Simulation summary

crystal & space group & case & method & remark & result & lab value \\
\hline
MgSnSb2 & I-42d, #122 & - & r2SCAN & - & elastic stiffness c33 56.60 GPa; elastic stiffness c44 25.32 GPa; VRH Poisson's ratio 0.303; v_L (polycrystal) 3.770 km s⁻¹; transverse acoustic velocity v_T in polycrystalline form 2.006 km s⁻¹; θ_D from elastic constants 204.4 K & - \\
CsTaBr3 & P63/mmc, #194 & - & AM05 & doubtful: the k-mesh, or the interpolation on it, may be too coarse & density of states within about 0.2 eV of the Fermi energy 0.340 states/eV per atom & - \\
BaAlBr6 & Fm-3m, #225 & at 6 GPa & PET-OMat-S (machine-learned potential) & - & cell volume per atom 37.9 Å³/atom & - \\
MgVGaO4 & Imma, #74 & - & r2SCAN & - & cell volume per atom 10.3 Å³/atom & - \\
FePdNi6 & P4/mmm, #123 & - & LDA & - & net magnetization 0.80 μ_B/atom & - \\
C10H8 & P21/c & - & HSE06+D3 & - & computed VBM–CBM gap 4.00 eV & band gap = 5.0 eV (lower end of the quoted range of measured gaps) \\
Li2Sn2Se3 & C2/m, #12 & - & r2SCAN & - & computed VBM–CBM gap 0.38 eV & - \\
Ga6PAs5 & Cm & -1% biaxial strain in the (010) plane & GFN1-xTB (tight binding) & - & cell volume per atom 23.5 Å³/atom & - \\
MgSn5Te6 & C2/m, #12 & - & HSE06 & - & cell volume per atom 31.2 Å³/atom & - \\
HfTiSi2O8 & I-4m2, #119 & on the lattice of HfSnSi2O8 & PBEsol & - & wavenumber of the lowest-lying optical phonon at the Brillouin zone centre (negative if imaginary) 161.9 cm-1; average high-frequency dielectric constant 4.974; direction-averaged n(0) 2.230; extraordinary minus ordinary refractive index 0.060 & - \\
Na2Sn2O5 & C2/m, #12 & - & MACE-MPA-0 (machine-learned potential) & - & wavenumber of the lowest-lying optical phonon at the Brillouin zone centre (negative if imaginary) -75.86 cm-1 & - \\
Zr2Mo2CN3 & Imm2, #44 & -0.5% uniaxial strain along [010] & PBEsol+DMFT & - & long-time d-shell moment in the paramagnet (maximum over sites) 0.218 μB; highest instantaneous on-site magnetic moment of the d electrons 1.721 μB; effective mass enhancement 1.189 & - \\
NaAuO2 & Cmcm & +3% uniaxial strain along [010], other dimensions held & HSE06@PBE & - & computed VBM–CBM gap 2.87 eV & - \\
ilmenite-type manganese metagermanate & - & -1% biaxial strain in the (0001) plane & PBEsol+U & - & net magnetization 0.00 μ_B/atom & - \\
Sr3Ru2O7 & I4/mmm & +2% biaxial strain in the (110) plane, other dimensions held & r2SCAN & - & net magnetization 0.34 μ_B/atom & - \\
In5AsSb4 & R3m, #160 & +4.5% biaxial strain in the (0001) plane, other dimensions held & optB88-vdW & - & density of states within about 0.2 eV of the Fermi energy 0.097 states/eV per atom; E_strain 37.02 meV per atom; direction-averaged in-plane stress σ_ip (positive for tension) 3.308 GPa & - \\
Ni5In2 & Cccm & - & PBEsol & - & wavenumber of the lowest-lying optical phonon at the Brillouin zone centre (negative if imaginary) 63.96 cm-1 & - \\
Mo2IrNiSi2 & F-43m & at 2 GPa & r2SCAN & - & cell parameter a 11.36 Å; ρ 9.053 g cm⁻³; average nearest-neighbor distance 2.401 Å; shortest Ir–neighbor distance in the first coordination shell 2.447 Å; first-shell Ir bond distance (max.) 2.560 Å; ΔV/V_0 -0.903 % & - \\
Sc4HfCd5 & P4/mmm, #123 & - & TM & - & E_form -0.22 eV per atom & - \\
Sn2HfGe3Se12 & P1, #1 & - & MACE-MPA-0 (machine-learned potential) & - & Voigt–Reuss–Hill shear modulus 7.84 GPa; Young's modulus (Voigt–Reuss–Hill average) 18.74 GPa; VRH Poisson's ratio 0.195; v_L (polycrystal) 2.073 km s⁻¹; transverse acoustic velocity v_T in polycrystalline form 1.276 km s⁻¹; θ_D from elastic constants 134.4 K & - \\
W2TiSiC4 & P3m1, #156 & - & OFR2 & - & density of states within about 0.2 eV of the Fermi energy 0.468 states/eV per atom & - \\
In3AlN3Sb & P3m1, #156 & - & PBEsol & - & density of states within about 0.2 eV of the Fermi energy 0.237 states/eV per atom & - \\
Y4Hf3Zr3O18 & Cm, #8 & - & r2SCAN & - & cell volume per atom 14.1 Å³/atom & - \\
cesium hydrogen fluoride (CsHF2) & P63/mmc, #194 & - & PBEsol & without LO-TO splitting & highest optical phonon frequency at Γ 1964 cm-1 & - \\
In3Ga2P4As & I-4m2, #119 & at 1.5 GPa & HSE06 & - & cell parameter a 4.038 Å; c-axis length 28.82 Å; ρ 4.824 g cm⁻³; average nearest-neighbor distance 2.451 Å; shortest As–neighbor distance in the first coordination shell 2.578 Å; first-shell As bond distance (max.) 2.578 Å & - \\
Pd6PbSb & Cm, #8 & - & TM & - & density of states within about 0.4 eV of the Fermi energy 0.451 states/eV per atom & - \\
RuCuZn2 & Fm-3m, #225 & - & vdW-DF3-opt2 & - & computed VBM–CBM gap 0.00 eV & - \\
HfAl3C3Si & R3m, #160 & - & PBEsol & - & density of states within about 0.2 eV of the Fermi energy 0.458 states/eV per atom & - \\
V3Se4 & P-1, #2 & +1.5% uniaxial strain along [001], other dimensions held & PBEsol & - & average nearest-neighbor distance 2.460 Å; shortest V–neighbor distance in the first coordination shell 2.414 Å; first-shell V bond distance (max.) 2.813 Å & - \\
Ir2NiCuAl2 & P4mm & -2.4% uniaxial strain along [110] & r2SCAN & - & mean transverse normal strain 0.725 % & - \\
HoSH & P-6m2, #187 & - & WC & - & net magnetization 1.33 μ_B/atom & - \\
MoZrSe3Te & Pm, #6 & - & r²SCAN+rVV10 & - & ρ 6.383 g cm⁻³; average nearest-neighbor distance 2.619 Å; cell parameter a 6.219 Å; lattice parameter b 3.577 Å; c-axis length 6.453 Å; cell angle beta (conventional cell) 90.05 ° & - \\